Computed values

orthorhombic MoNiSi (space group Pnma, orthorhombic)
functional: r2SCAN
E_form: -0.48 eV atom⁻¹

triclinic Cr2SiO4 (chromium(II) orthosilicate) (space group P-1, triclinic)
functional: PBE+U
mean atomic volume: 12.2 Å^3/atom
expt.: Cr2SiO4 (Fddd): volume 10.89 Å³/atom (diffraction)

(N2)(S8)2(NS4Cl)(AsCl3) (space group P1)
functional: r2SCAN+D4
E_form: -0.07 eV atom⁻¹

orthorhombic Pb3O2(SO4) (dibasic lead sulfate) (space group Cmcm, orthorhombic)
functional: HSE06
calculated band-gap energy: 3.84 eV

tetragonal TiMn4BeGa2 (space group I41/amd, tetragonal)
functional: r2SCAN
E_form: -0.23 eV atom⁻¹

NaAu2 (space group Fd-3m)
functional: PBE
mean atomic volume: 20.8 Å^3/atom
expt.: volume 20.16 Å³/atom (diffraction)

trigonal CsScSn2S6 (space group P-31m, trigonal)
functional: PBE
mean atomic volume: 31.6 Å^3/atom

ureyite (NaCrSi2O6)
functional: r2SCAN+rVV10
E_form: -2.82 eV atom⁻¹

orthorhombic WFe4NiAl4 (space group Pmmn, orthorhombic)
functional: r2SCAN
net magnetic moment μ: 0.00 μB per atom

orthorhombic Ag2WO4 (silver tungstate) (space group Fddd, orthorhombic)
functional: r2SCAN+rVV10
mean atomic volume: 15.1 Å^3/atom

Tl5BiO4 (space group P1)
functional: r2SCAN
net magnetic moment μ: 0.00 μB per atom

orthorhombic ScNiGa (space group Pnma, orthorhombic)
functional: PBE
E_form: -0.66 eV atom⁻¹

rhombohedral ScMn2Co3 (space group R-3m, rhombohedral)
functional: r2SCAN
theoretical density: 6.59 g/cc
E_coh per atom: 4.11 eV atom⁻¹
DOS at E_F: 0.468 per eV per atom

Sr2MgMn2P2O2 (space group R-3m)
functional: r2SCAN
net magnetic moment μ: 0.00 μB per atom

rhombohedral CaSn2I6 (space group R-3m, rhombohedral)
functional: a fit to the RPA's screening (on r2SCAN's bands)
screening parameter μ: 1.12 Å⁻¹

rhombohedral YCo3 (space group R-3m, rhombohedral)
functional: r2SCAN
theoretical density: 7.51 g/cc
energy above the convex hull of competing phases: 42 meV/atom
E_coh per atom: 4.66 eV atom⁻¹
DOS at E_F: 0.88 per eV per atom